First-principles data

formula; symmetry; theory; mean atomic volume [Å³ per atom]; lab value
cubic calcium hexaboride (CaB6); Pm-3m, No. 221; PBEsol; 10.1; volume = 10.17 Å³/atom (diffraction)